Computed values

Compound; Space group; Case; Method; Average volume per atom [A^3/atom]; observed
In₂MnNi₄Sc; R3̄m, #166; (0001)-plane biaxial strain: -0.75%; DFT (PBE); 14.6; -
Rb; Im3̄m, #229; -; PET-OMat-S (machine-learned potential); 90.4; volume = 88.56 Å³/atom (90 K, diffraction)